DFT results

Calculations on Pd2CoNiO4 [P2/m] with PET-OMat-S (machine-learned potential) yield a GH of 68.14 GPa and a VRH-averaged elastic modulus E of 180.5 GPa.
With HSE, we obtain for orthorhombic PbSnO₂ [No. 36] a calculated band gap of 2.24 eV.
Calculations on orthorhombic ordered Hf₀.₅Zr₀.₅MoSi [No. 26] ((001) biaxial strain, ε = +1.6%) with r²SCAN yield a density of states within about 0.4 eV of the Fermi energy of 0.437 states/eV per atom, an E_strain of 8.443 meV per atom and a half-trace of the in-plane stress tensor (compression negative) of 5.085 GPa.
Calculations on an ultrathin sheet of ZrPtS₂Se₂ (biaxial in-plane strain ε = -0.75%) with PET-OMat-S (machine-learned potential) (remark: without LO-TO splitting) yield a highest optical phonon frequency at Γ of 362 cm^-1.
Calculations on monoclinic ordered BaGeSe₁.₅Te₁.₅ [No. 8] with PET-OMat-S (machine-learned potential) (remark: without LO-TO splitting) yield a highest optical phonon frequency at Γ of 228 cm^-1.
Calculations on monoclinic Ag₅In₄Sn [No. 8] ((010) biaxial strain, ε = +2%) with GGA-PBEsol (remark: doubtful) yield an E_strain of 3.893 meV per atom.
Calculations on hexagonal ordered Si₀.₅Ge₀.₅ [No. 187] ((0001) biaxial strain, ε = +1.6%) with Tersoff (force field) yield a volume per atom of 21.8 Å3/atom.
Calculations on hexagonal ordered Ta₀.₅Nb₀.₅Co₂ [No. 187] with GGA-PBE yield a magnetic moment of 0.31 μB per atom.
Calculations on Fe6CuSn4 [R-3m] with PET-OMat-S (machine-learned potential) yield a compression modulus of 91 GPa.
Calculations on rhombohedral ordered Na₀.₅Li₀.₅Ta₀.₅Nb₀.₅O₃ [No. 146] ((11-20) biaxial strain, ε = +3%) with GGA-PBE yield an E_strain of 10.68 meV per atom and a half-trace of the in-plane stress tensor (compression negative) of 4.719 GPa.
With PET-OMat-S (machine-learned potential), we obtain for monoclinic CdHgZnTe₃ [No. 8] (Cm-ordered, unlike-pair fraction 57%) a volume per atom of 34.1 Å3/atom.
With PBE+D3, we obtain for hexagonal ZnSiN₂ [No. 187] a density of states within about 0.2 eV of the Fermi energy of 0.384 states/eV per atom and a mean magnitude of the group velocity on the Fermi surface of 3.468 10⁵ m/s.
With MACE-MPA-0+D3(BJ) (machine-learned potential), we obtain for rhombohedral PbCd₂I₆ [No. 160] a compression modulus of 15 GPa.
With r²SCAN, we obtain for monoclinic ordered Sn₀.₅Si₀.₅O₂ [No. 14] ((001) biaxial strain, ε = -1.2%) a first-shell O bond distance (max.) of 2.077 Å and a strain perpendicular to the (001) plane of 0.789 %.
Calculations on orthorhombic CoPtPdNi [No. 65] (uniaxial strain ε = +1.5% along [001]) with GGA-PBE yield a magnetic moment of 0.80 μB per atom.
With MACE-MPA-0+D3(BJ) (machine-learned potential), we obtain for K2SnCl6 [Fm-3m] a volume per atom of 27.3 Å3/atom. Experimentally, it has a volume of 27.45 Å³/atom (diffraction).
With GGA-PBEsol, we obtain for Zn3InScO6 [R3m] (+2% uniaxial strain along [11-20]) a calculated band gap of 0.98 eV.
With PBE+D3(BJ), we obtain for CuGaO2 [P4mm] a lowest zone-center optical phonon frequency (negative if imaginary) of 82.85 cm^-1.
Calculations on trigonal CoFe [No. 164] with GGA-PBEsol (remark: doubtful) yield a cell length a of 2.445 Å, a lattice constant c of 15.70 Å, a density of 9.380 g/cc and an average nearest-neighbor distance of 2.396 Å. Experimentally, CoFe (phase not stated) has a density of 8.3 g/cm³ (Permendur, nominal 50% Co).
With GGA-PBEsol, we obtain for tetragonal ordered Sn₀.₅Si₀.₅C [No. 115] a reciprocal of the direction-averaged inverse hole effective mass of 0.362 m_e.
With PET-OMat-S (machine-learned potential), we obtain for GeBiSbSe4 [I-4m2] a volume per atom of 27.8 Å3/atom.
With GGA-PBEsol, we obtain for rhombohedral Ba₂CuO₂Cl [No. 166] (+2% (0001) biaxial strain, out-of-plane dimension fixed) an average nearest-neighbor distance of 2.314 Å, a shortest Cl nearest-neighbour distance of 3.337 Å and a first-shell Cl bond distance (max.) of 3.337 Å.
With SevenNet-l3i5 (machine-learned potential), we obtain for monoclinic ordered GaAl₀.₅In₀.₅Se₃ [No. 8] a volume per atom of 26.7 Å3/atom.
With PBE+D3(BJ), we obtain for trigonal Cd₃S₂Se [No. 156] (remark: doubtful: it includes the strain energy of another functional's geometry) a ΔHf of -0.66 eV atom⁻¹.